First-principles data

In the lab, InN (P63mc) shows a volume of 15.39 Å³/atom (diffraction). We ran r²SCAN on orthorhombic InN (No. 62) and found that its atomic volume is 16.0 Å^3/atom.

We ran HSE06 on triclinic Sn3WO6 (No. 2) and found that its atomic volume is 17.5 Å^3/atom.

When rhombohedral MgHfS3 (No. 161) is calculated with r²SCAN, the atomic volume is 20.7 Å^3/atom.

When rhombohedral Ta3N2 (No. 166) is calculated with r²SCAN+rVV10, the atomic volume is 12.2 Å^3/atom.

Experimentally, Fe2TiO5 (C2/c) has a volume of 10.43 Å³/atom (diffraction). When orthorhombic Fe2TiO5 (No. 36) is calculated with r²SCAN+U, the atomic volume is 11.4 Å^3/atom.

When cubic In4AsP3 (No. 215) is calculated with r²SCAN+rVV10, the atomic volume is 26.1 Å^3/atom.

We ran r²SCAN on monoclinic Be2Ge3O8 (No. 12) and found that its atomic volume is 8.8 Å^3/atom.

When hexagonal LiSm3SiS7 (No. 173) is calculated with HSE06, the atomic volume is 20.7 Å^3/atom.

When tetragonal K2CuOsO6 (No. 139) is calculated with r²SCAN+U, the atomic volume is 12.7 Å^3/atom.

When cubic SiCF8 (No. 215) is calculated with rev-vdW-DF2, the atomic volume is 16.2 Å^3/atom.

When trigonal Lu2MgAu2Se5 (No. 156) is calculated with HSEsol, the atomic volume is 27.9 Å^3/atom.

When rock-salt SnP (Fm-3m) is calculated with r²SCAN, the atomic volume is 21.4 Å^3/atom.

We ran r²SCAN+rVV10 on CuSb2 (Fm-3m) and found that its atomic volume is 23.2 Å^3/atom.

We ran HSE06+D3 on HgZnSe2 (Pna21) and found that its atomic volume is 24.9 Å^3/atom.

When tetragonal LaO2 (No. 139) is calculated with r²SCAN, the atomic volume is 15.9 Å^3/atom.

When monoclinic Sr4Ag2HgCd3V6O24 (No. 15) is calculated with r²SCAN, the atomic volume is 13.9 Å^3/atom.

When rhombohedral Ti7Si4N13 (No. 166) is calculated with r²SCAN, the atomic volume is 10.0 Å^3/atom.

We ran r²SCAN+U on rhombohedral Cu8ZnCoTa6O24 (No. 148) and found that its atomic volume is 10.8 Å^3/atom.

When Ti4MoCN4 (I4/mmm) is calculated with PBEsol, the atomic volume is 9.5 Å^3/atom.

When rhombohedral Cu2Bi4Te (No. 166) is calculated with r²SCAN+rVV10, the atomic volume is 28.7 Å^3/atom.

When monoclinic LiCu3Ti2O6 (No. 12) is calculated with r²SCAN+U, the atomic volume is 11.2 Å^3/atom.

Experimentally, BaMg2Bi2 (P-3m1) has a volume of 33.63 Å³/atom (diffraction). When trigonal BaMg2Bi2 (No. 164) is calculated with r²SCAN+rVV10, the atomic volume is 33.8 Å^3/atom.

When Nd2InN3 (Pnma) is calculated with r²SCAN, the atomic volume is 15.6 Å^3/atom.

We ran HSE06 on monoclinic GaAl7N8 (No. 8) and found that its atomic volume is 10.5 Å^3/atom.